We ran DFT (r2SCAN) on BrCl₂Cu₄I (I4̄) and found that its enthalpy of formation is -0.45 eV/atom. When the Au-Pb compound Au₂Pb (Fm3̄m) is calculated with DFT (r2SCAN) (remark: doubtful), the crystallographic density Dx is 13.44 g/cm^3. We ran SevenNet-0 (machine-learned potential) on the Ni-Au compound NiAu₇ (I4/mmm) (remark: doubtful) and found that its Debye temperature derived from elastic moduli is 87.64 K. In experiments on As2SiZn (I-42d), the band gap is 1.7 eV. When As₂SiZn (Pna2₁) is calculated with hybrid DFT (HSE06), the calculated E_gap is 1.75 eV. When AgCuP₆Si₄ (Cm) is calculated with DFT (r2SCAN) (remark: doubtful: it includes the strain energy of another functional's geometry), the enthalpy of formation is -0.20 eV/atom. When niobium chromium copper boride (Nb₄CrCuB₄) (P4/m) is calculated with rev-vdW-DF2, the average DOS within approximately ±0.2 eV of the Fermi level is 0.252 states/eV per atom. When the Co-Ag-Al compound CoAgAl₂ (Fm3̄m) is calculated with PET-OMat-S (machine-learned potential), the lowest optical phonon frequency at Γ (imaginary shown as negative) is 123.3 cm-1. We ran DFT (r2SCAN) on the Rh-Cu compound Rh₈Cu (I4/mmm) (at 12 GPa) and found that its unit-cell parameter a is 7.927 Å, its c-axis length is 3.743 Å, its crystallographic density Dx is 12.52 g/cm^3, its avg. NN distance rNN is 2.637 Å, its distance from rhodium to the closest atom in its first coordination shell is 2.636 Å and its maximum distance from Rh to its first-shell neighbors is 2.651 Å. When the Pt-Ni compound PtNi₇ (P6̄m2) is calculated with DFT (LDA), the mean atomic volume is 10.8 Å3/atom. We ran DFT (r2SCAN) on the Ni-Au-Ga compound Ni₃Au₂Ga₂ (R3̄m) and found that its bulk modulus B0 is 157 GPa. We ran MACE-MPA-0 (machine-learned potential) on the Co-Ru-Ni compound Co₅Ru₄Ni (P3m1) and found that its Voigt–Reuss–Hill shear modulus is 116.5 GPa, its aggregate Young's modulus Y (VRH) is 296.7 GPa, its c11 is 400.5 GPa, its c12 is 153.2 GPa, its c13 is 115.1 GPa and its c33 is 401.0 GPa. We ran DFT (PBEsol) on the Nb-Mo compound Nb₂Mo₅ (C2/m) and found that its mean atomic volume is 15.9 Å3/atom.